Computed values

We ran vdW-DF3-opt2 on B2 IrAl and found that its ΔH_f is -0.9 eV/atom. When it is measured, the formation enthalpy is -185.5 kJ/mol, or -0.9613 eV/atom (powder, direct synthesis calorimetry).